First-principles data

HSE06 predicts that Br substituting for Te in Cd3SSeTe (Cc) (1 in 6) has a calculated largest eigenvalue gap in the neighborhood of the Fermi level of 1.344 eV and a calculated energy gap between occupied and unoccupied states of 0.000 eV.
TASK predicts that Bi substituting for Ta in M-YTaO4 (C2/c) (1 in 4) has a calculated largest eigenvalue gap in the neighborhood of the Fermi level of 3.157 eV and a calculated energy gap between occupied and unoccupied states of 3.157 eV. Experimentally, undoped YTaO4 (C2/c) has an optical gap of 5.0 eV (single crystal, absorption edge from Tauc plots of polarized transmittance).
TM predicts that the neutral O vacancy (site 8 of 10) in V2NbTaO10 (P1) (periodic cell with 28 atoms) (remark: doubtful) has a calculated largest eigenvalue gap in the neighborhood of the Fermi level of 1.401 eV.
HSE06 gives AgIn4AlSe8 (P-42m) a calculated largest eigenvalue gap in the neighborhood of the Fermi level of 1.341 eV and a calculated energy gap between occupied and unoccupied states of 1.341 eV.
B3LYP gives a Te atom occupying a S lattice site (site 2 of 2) in Cu2MgSiS3Se (Cm) (substituted fraction x = 1/12) a calculated largest eigenvalue gap in the neighborhood of the Fermi level of 2.587 eV and a calculated energy gap between occupied and unoccupied states of 2.587 eV.
HSE06 gives an I atom occupying a Te lattice site in MnCd4Se4Te (I-4) (substituted fraction x = 1/4) a calculated largest eigenvalue gap in the neighborhood of the Fermi level of 1.238 eV and a maximum site-projected spin moment of 4.493 μB.
HSE06 gives a neutral B vacancy in RaB2PbO6 (R-3) (30-atom cell) a calculated largest eigenvalue gap in the neighborhood of the Fermi level of 2.603 eV, a calculated energy gap between occupied and unoccupied states of 2.603 eV, a net magnetic moment of the simulation cell (spin only) of 3 μB and a maximum site-projected spin moment of 0.997 μB.
HSE06 gives a two-dimensional (2D) nanosheet of SiBiTe3 a calculated largest eigenvalue gap in the neighborhood of the Fermi level of 1.923 eV and a calculated energy gap between occupied and unoccupied states of 1.923 eV.